Computed values

With DFT (r2SCAN), we obtain for a (100) thin film of La3B2N4 (about 7 Å thick, with Y for the outermost La) a calculated band-gap energy of 0.0 eV.
Calculations on a Ni atom occupying a Cr lattice site (Ni_Cr) in CrGaSe3 (#9) (1 in 6) with rVV10 yield a cell spin magnetic moment of 16 μB and a highest spin magnetic moment among all atomic sites of 2.951 μB.
With hybrid DFT (HSE06), we obtain for a (100) thin film of InP (indium(III) phosphide) (about 14 Å thick, with Sb for the outermost P) an ionization energy of 4.5 eV.
With r2SCAN+D3(BJ), we obtain for a two-dimensional (2D) nanosheet of USbAsO6 (#8) (1 layer) a mean NN distance of 1.845 Å, a height difference Δz between the highest and lowest atoms of 3.264 Å, a lattice parameter along the a axis of 4.028 Å and a lattice parameter b of 13.12 Å.
With hybrid DFT (HSE06), we obtain for NaHgSe (C2/m) an atomic volume of 31 Å^3/atom.
With DFT (r2SCAN), we obtain for neutral antisite Sc on the In sublattice (Sc_In) in ScPd5In2 (#139) (32-atom cell) a DOS near EF (about ±0.4 eV) of 0.312 states/eV per atom.
Calculations on Ca5MgSe6 (P-62m) with DFT-PBEsol yield a conduction-band effective mass of 0.29 m₀.
With DFT-PBEsol, we obtain for RuPtCoAl3 (#99) a calculated band-gap energy of 0.0 eV.
With AM05, we obtain for Zr4Co7Ge6 (Im-3m) a DOS near EF (about ±0.4 eV) of 0.570 states/eV per atom.
Calculations on a Lu atom occupying an Y lattice site (Lu_Y) in YSc2Pd4Zn (#166) (1 in 4) with DFT-PBEsol yield a ΔE_sub of -0.1 eV.
With hybrid DFT (HSE06), we obtain for CsK3Mg2Pb2 (#6) a calculated energy gap between occupied and unoccupied states of 0.122 eV.
Calculations on Mg2Cd3S5(100) (#119) (4.1 Å film) with hybrid DFT (HSE06) yield a mean NN distance of 2.405 Å, a separation of the film's two opposite outermost atomic planes of 2.493 Å and a minimum nearest-neighbour distance of 2.365 Å.
With DFT (r2SCAN), we obtain for a (010) film of CaPtGa2 (about 10 Å thick, with Ba for the outermost Ca) a calculated band-gap energy of 0.0 eV.
With DFT-PBEsol, we obtain for the neutral Rh vacancy (V_Rh) (site 2 of 3) in Rh5NiIn6 (#10) (24-atom cell, from the pure elements) an E_f of 0.8 eV.
Calculations on Cs2AgTlF6 (#225) with hybrid DFT (HSE06) (remark: doubtful) yield a calculated widest gap in the density of states around EF of 2.256 eV.
Calculations on Al2Ge2O7(001) (#15) (9.1 Å film) with MACE-MPA-0 (machine-learned potential) yield a surface energy γ of 1.1 J/m2.
With PET-OMAD-S (machine-learned potential), we obtain for MgSc4PdCu2 (#166) a bulk elastic modulus of 82 GPa.
With r2SCAN+SOC, we obtain for La3Ru2Cu4(001) (#12) (8.0 Å film) an E_vac − EF of 3.3 eV.
Calculations on Sr2ScNbO6(010) (#14) (8.5 Å film) with optPBE-vdW yield a calculated smallest direct gap of 2.933 eV.
With DFT (r2SCAN), we obtain for a two-dimensional (2D) nanosheet of MgAl2Se4 an ionization energy of 5.2 eV.
Experimentally, TeO3 (R-3c) has a = 4.901, c = 13.03 Å (powder X-ray diffraction). Calculations on beta-tellurium(VI) oxide with DFT (r2SCAN) yield a lattice parameter along the a axis of 4.945 Å and a lattice parameter c of 13.08 Å.
Calculations on a Na atom occupying a Ca lattice site (Na_Ca) in CaYNi2As2 (#164) (1 in 4) with r2SCAN+SOC yield a DOS near EF (about ±0.4 eV) of 0.533 states/eV per atom.
With hybrid DFT (HSE06), we obtain for Ta2Mo (#123) an atomic volume of 17 Å^3/atom.
With DFT-PBEsol, we obtain for the neutral Tl vacancy (V_Tl) in Tl3BO3 (thallium(I) orthoborate) (#176) (28-atom cell) a calculated widest gap in the density of states around EF of 0.977 eV and a calculated energy gap between occupied and unoccupied states of 0.000 eV.